Calculated properties

1. half-Heusler TiNiSi, uniaxial strain ε = +1.2% along [001]: TASK calculated band gap Eg 0.97 eV
2. dimagnesium silicide (No. 225): GGA-PBE heat of formation -0.12 eV/atom [expt.: formation enthalpy -67 kJ/mol]
3. ZrScN2 (zirconium scandium nitride) (No. 59), 2:2 superlattice: r2SCAN meta-GGA density of electronic states g(E) within roughly 0.4 eV on either side of the Fermi level 0.215 states/eV per atom, G_Hill 178.3 GPa, Young's modulus E in the Hill approximation 428.1 GPa, Poisson's ratio (Voigt–Reuss–Hill average) 0.200, aggregate compressional wave velocity VP 9.038 km/s, polycrystalline shear wave velocity 5.532 km/s
4. rock-salt caesium chloride (No. 225): GGA-PBE V/N 45.4 A^3/atom [expt.: volume 43.24 Å³/atom (diffraction)]
5. AlB2-type NbB2 (P6/mmm): DFT-LDA V/N 8.9 A^3/atom
6. zinc-blende ZnSe (F-43m): HSEsol calculated band gap Eg 2.38 eV [expt.: band gap 2.7 eV (bulk)]
7. Hf-Cd compound Hf2Cd (No. 139): PET-OMAD-S (machine-learned potential) G_Hill 40.57 GPa, Young's modulus E in the Hill approximation 104.7 GPa, single-crystal elastic constant C11 162.2 GPa, single-crystal elastic constant C12 29.27 GPa, single-crystal elastic constant C13 61.51 GPa, single-crystal elastic constant C33 120.6 GPa
8. CdHgS2 (R3m): GGA-PBEsol density 6.228 g/cm^3, average nearest-neighbour interatomic distance 2.533 Å, a 4.147 Å, c-axis length 20.25 Å, average S-site bond length (4 nearest neighbors) 2.537 Å
9. ordered Sc0.25Ga0.25Al0.5N (No. 160): GGA-PBEsol (remark: without LO-TO splitting) highest optical phonon frequency at Γ 746 cm-1
10. rock-salt LiBr (Fm-3m), at 5 GPa: GGA-PBEsol (remark: without LO-TO splitting) highest optical phonon frequency at Γ 260 cm-1 [expt.: LiBr (Fm-3m): highest zone-centre phonon 170 cm⁻¹ (film, far-infrared transmission)]
11. Mo2IrCu (P4mm): r2SCAN meta-GGA V/N 14.4 A^3/atom
12. fluorite-type plumbous fluoride, external pressure of 20 GPa: GGA-PBEsol (remark: without LO-TO splitting) highest optical phonon frequency at Γ 332 cm-1 [expt.: PbF2 (Fm-3m) at ambient pressure: highest zone-centre phonon 257 cm⁻¹ (300 K, Raman scattering)]
13. hexagonal trilithium antimonide: mBJ hole conductivity effective mass (directional harmonic mean) 0.516 m_0
14. CsHgF3 (Pm-3m), on the lattice of CsCdF3: r2SCAN meta-GGA calculated minimum direct band gap 3.774 eV
15. zinc monoxide (No. 216), uniaxial strain ε = +1.2% along [110]: GW (G₀W₀@PBE) calculated minimum direct band gap 1.783 eV [expt.: unstrained ZnO (zinc blende, F-43m): band gap 3.27 eV]
16. TiMoN2 (titanium molybdenum nitride) (No. 187): MACE-MPA-0 (machine-learned potential) lowest ω_opt(Γ) (< 0 if imaginary) 202.8 cm-1
17. ZrCoSb (zirconium cobalt antimonide) (No. 216), same cell size and shape as TiCoSb: DFT-LDA largest local spin magnetic moment μ_spin 0.000 μB
18. NaAgBr2 (sodium silver bromide) (No. 123): GGA-PBEsol hole conductivity effective mass (directional harmonic mean) 0.568 m_0, G_Hill 12.12 GPa, Young's modulus E in the Hill approximation 32.67 GPa, highest Gamma-point phonon wavenumber of the calculated cell 176.2 cm-1, formation energy referenced to the Fm-3m phases of AgBr and NaBr 6.789 meV/atom, Poisson's ratio (Voigt–Reuss–Hill average) 0.348
19. ZrPtGe (zirconium platinum germanide) (No. 216), external pressure of 3 GPa: HSE06@PBE calculated band gap Eg 1.48 eV
20. Sr-Ag-Sn compound SrAg2Sn2 (No. 139): r2SCAN meta-GGA heat of formation -0.39 eV/atom
21. rutile-type ruthenia, uniaxial strain ε = -0.5% along [110]: GFN1-xTB (tight binding) E_strain 0.072 meV/atom, uniaxial stress (tension positive) -1.098 GPa
22. delafossite copper(I) gallium oxide (No. 166), external pressure of 10 GPa: GGA-PBEsol lowest ω_opt(Γ) (< 0 if imaginary) 126.8 cm-1, lattice contribution to the thermal conductivity normal to the c axis at 300 K 31.88 W m⁻¹ K⁻¹
23. CsCl-type IrAl: r2SCAN meta-GGA ρ(300 K) 3.3 micro-ohm cm
24. rock-salt LaS (Fm-3m), -1% biaxial strain in the (001) plane: r2SCAN meta-GGA ab-plane ρ × λ 10.97 10⁻¹⁶ Ω m², product of resistivity and electron mean free path along the c direction 11.47 10⁻¹⁶ Ω m², E_strain 3.667 meV/atom, half-trace of the in-plane stress tensor (compression negative) -2.365 GPa
25. MoVC2 (molybdenum vanadium carbide) (No. 164): r2SCAN meta-GGA V/N 9.9 A^3/atom
26. V-Pd compound VPd2 (No. 71): GGA-PBEsol B0 225 GPa
27. VNbC (vanadium niobium carbide) (No. 156): GGA-PBEsol heat of formation -0.49 eV/atom
28. cubic perovskite caesium cadmium fluoride: GGA-PBEsol V/N 17.9 A^3/atom
29. smithsonite (zinc(II) carbonate): GGA-PBE calculated band gap Eg 3.61 eV
30. beta-tungsten monoboride: r2SCAN meta-GGA V/N 10.3 A^3/atom [expt.: WB (I41/amd): volume 10.27 Å³/atom (diffraction)]
31. CdZn2SeTe2 (No. 119): PET-OMat-S+D3(BJ) (machine-learned potential) (remark: without LO-TO splitting) highest optical phonon frequency at Γ 197 cm-1
32. In2AlP2Sb (I-4m2): PET-OMAD-S (machine-learned potential) single-crystal elastic constant C44 23.11 GPa, Poisson's ratio (Voigt–Reuss–Hill average) 0.340, empirically predicted hardness HV 3.294 GPa, aggregate compressional wave velocity VP 4.395 km/s, polycrystalline shear wave velocity 2.166 km/s, elastic-constant Debye temperature TD 243.8 K